Cs4Co2O5 in C2/c / PBE+U / net magnetization: 0.00 μ_B/atom
anatase-type ZrO₂ / TASK / computed minimum direct band gap: 5.344 eV; vs observed: ZrO2 (monoclinic, P21/c): smallest direct gap 5.3 eV (electron energy loss spectroscopy)
hexagonal ReB₂ in P6₃/mmc, #194 / DFT-r2SCAN / near-Fermi-level density of states (DOS, window half-width ≈ 0.2 eV): 0.196 states/eV per atom / temperature of fusion (T_fus): 2552 K; vs observed: melting point 2400 °C, or 2673 K
B2 MgSc / DFT-PBE / density: 2.471 g/cc / average nearest-neighbor distance: 3.115 Å / cell length a: 3.597 Å / Sc-site bond length averaged over the 8 nearest neighbours: 3.115 Å; vs observed: a = 3.597 Å (CsCl type, 298 K)
CsLiTa₂O₆ in Pmm2, #25 / LAK (remark: doubtful: it includes the strain energy of another functional's geometry) / formation energy per atom: -2.90 eV per atom
wurtzite AlSb in P6₃mc, #186, (101̄0)-plane biaxial strain: -2.25% / DFT (LDA) / lowest Γ-point phonon frequency excluding acoustic modes (imaginary reported as negative): 41.61 cm^-1
CrPbP in P21/c / DFT-PBE / formation energy per atom: 0.13 eV per atom
In₂O in Pn3̄m, #224 / vdW-DF / V/N: 26.5 Å^3/atom
ZrPtS₂Se₂, isolated sheet, both in-plane lattice constants changed by +1.6% / DFT-r2SCAN / computed minimum direct band gap: 1.286 eV
Hf₂GeSiO₈ in I4̄, #82 / MACE-MPA-0 (machine-learned potential) / single-crystal elastic constant C44: 76.60 GPa / νH: 0.311 / polycrystalline P-wave velocity: 6.670 km/s / polycrystalline transverse sound velocity: 3.494 km/s / Debye temperature derived from elastic moduli: 535.6 K
ScAuGe in P4/nmm, #129 / WC / computed band gap: 0.00 eV
WAsI in Pm, #6 / r2SCAN+D3(BJ) / cell length a: 6.242 Å / lattice parameter b: 3.429 Å / c-axis length: 13.21 Å / density: 9.064 g/cc / average nearest-neighbor distance: 2.635 Å / lattice angle β of the conventional cell: 90.78 degrees
La₂Fe₂Zn₃Sn in Cmcm, #63 / DFT-PBE / computed lowest unoccupied minus highest occupied band energy on the Brillouin-zone sampling grid (can exceed the band gap, 0 if smaller than 0.1 eV): 0.00 eV
MnFeCoNi in Pmm2, #25, (001)-plane biaxial strain: -1.6% / r2SCAN+rVV10 / near-Fermi-level density of states (DOS, window half-width ≈ 0.2 eV): 0.734 states/eV per atom / Fermi velocity averaged over the Fermi surface: 3.298 10⁵ m/s / spin polarisation in the vicinity of the Fermi level: -40.24 % / largest single-site spin moment (m_max): 3.209 μB
HfZrN2 in P-6m2, -2.25% uniaxial strain along [1-100] / DFT-PBEsol / average transverse strain: 0.516 %
CoAs in Cmc21 / DFT-r2SCAN (remark: doubtful: it includes the strain energy of another functional's geometry) / formation energy per atom: -0.20 eV per atom; vs observed: CoAs (CoP type, Pnma): formation enthalpy -13.6 kcal/mol (298 K)
TaW2 in Fmmm / DFT-PBE / near-Fermi-level density of states (DOS, window half-width ≈ 0.2 eV): 0.460 states/eV per atom / Fermi velocity averaged over the Fermi surface: 7.546 10⁵ m/s
cubic CsPbBr₃ / SevenNet-0 (machine-learned potential) / formation energy per atom: -1.42 eV per atom
LiSr₃IrO₆ in R3̄c, #167, (0001)-plane biaxial strain: -0.5% / DFT-PBE / computed band gap: 0.00 eV
MoReTe₄ in P6̄m2, #187 / r2SCAN+rVV10 (remark: doubtful) / largest single-site spin moment (m_max): 1.004 μB
LaYGeI₂, isolated sheet, both in-plane lattice constants changed by -0.75% / HSE06@PBE (remark: doubtful) / ionization potential (IP): 4.94 eV
Ag3Co3Sn2 in R3m, no spin / TPSS / near-Fermi-level density of states (DOS, window half-width ≈ 0.4 eV): 0.999 states/eV per atom
V2H in I41/amd, -3% biaxial strain in the (001) plane / DFT-PBEsol (remark: doubtful) / strain energy Es: 23.64 meV/atom
InGaAl₂Sb₄ in P4̄2m, #111 / MACE-MPA-0+D3(BJ) (machine-learned potential) / GH: 22.69 GPa / Hill-averaged Young's modulus: 59.74 GPa / single-crystal elastic constant C11: 73.45 GPa / single-crystal elastic constant C12: 46.12 GPa / single-crystal elastic constant C13: 44.86 GPa / single-crystal elastic constant C33: 70.36 GPa